At the PET-MAD-S 1.6 (machine-learned potential) level, BaN6 [Fddd] shows a ΔH<sub>f</sub> of -0.30 eV atom⁻¹. Experiment gives BaN6 (P21/m) a formation enthalpy of -22.26 kJ/mol, or -0.03296 eV/atom (thermochemical measurement).